La2Mn3Cu9As7 (P-6): theory against experiment

### Volume
| source | value | notes |
|---|---|---|
| lab | 16.37 Å³/atom | 173 K, diffraction |
| r2SCAN meta-GGA | 16.29 Å³/atom | calculated |